Calculated properties

Q: What does PBE give for the (100) surface of BaSi (Cmcm) (7.6 Å film)?
A: The calculated energy band gap is 0.00 eV.

When ZnGa2Te4 (I-4) is measured, the band gap is 1.35 eV (defect chalcopyrite, 298 K, structure uncertain).
Task: estimate the LDA result for defect chalcopyrite ZnGa2Te4.
Answer: calculated energy band gap 0.96 eV

Q: What does PBE+D3(BJ) give for a (11-20)-oriented LiSbTe2 surface (#166) (8.5 Å film)?
A: The calculated energy band gap is 0.67 eV.

Task: estimate the PBE result for Li2VAlO4 (#59) (remark: doubtful: the gap is so narrow that the bands may be crossed or inverted).
Answer: calculated energy band gap 0.14 eV

Task: estimate the PBEsol result for a (0 0 1)-oriented RuCo6 surface (#12) (16.4 Å film).
Answer: calculated energy band gap 0.00 eV

Experimentally, GaS (phase not stated) has a band gap of 2.5 eV (indirect, bulk).
Task: estimate the HSE06@PBE result for GaS (Pnnm).
Answer: calculated energy band gap 2.97 eV

Measurements on YCI (C2/m) find a band gap of 0 eV (a metal, no gap).
Q: What does rev-vdW-DF2 give for YCI (#12)?
A: The calculated energy band gap is 0.00 eV.

When bulk LiBr (Fm-3m) is measured, the optical gap is 7.2 eV (lowest absorption peak).
Task: estimate the HSE06@PBE result for a (0 0 1)-oriented rock-salt LiBr surface (8.1 Å film).
Answer: calculated energy band gap 6.01 eV

Experimentally, bulk Ga0.5In0.5As (alloy, F-43m) has a band gap of 0.75 eV.
Task: estimate the PBEsol result for a (11-20)-oriented InGaAs2 surface (#156) (6.3 Å film).
Answer: calculated energy band gap 0.86 eV

Measurements on PtS2 (1T layered, P-3m1) find a band gap of 1.03 eV (few layers, film, 3.8 nm, 77 K, STS).
Q: What does PBE give for a 2D slab of PtS2 (#164) (2 layers)?
A: The calculated energy band gap is 0.80 eV.

Task: estimate the r2SCAN result for a (0 1 0)-oriented NaY2ScS4 surface (#12) (7.7 Å film).
Answer: calculated energy band gap 0.00 eV

Q: What does HSE06 give for the (010) surface of Al3PAsSb (Imm2) (8.2 Å film)?
A: The calculated energy band gap is 1.41 eV.

In the lab, bulk As2Te3 (C2/m) shows a band gap of 1.0 eV (298 K).
Q: What does HSE06@PBE give for a 2D slab of As2Te3 (#12) (1 layer)?
A: The calculated energy band gap is 1.04 eV.

Q: What does HSE06 give for a (11-20)-oriented CdZnTe2 surface (#156) (6.6 Å film)?
A: The calculated energy band gap is 2.73 eV.

Task: estimate the vdW-DF result for a (1 1 0)-oriented Fe3Co2Ni surface (#123) (8.0 Å film).
Answer: calculated energy band gap 0.00 eV

Task: estimate the PBEsol result for a thin (110)-oriented layer of ZnGeAs2 (about 8 Å thick, with P for the outermost As).
Answer: calculated energy band gap 0.40 eV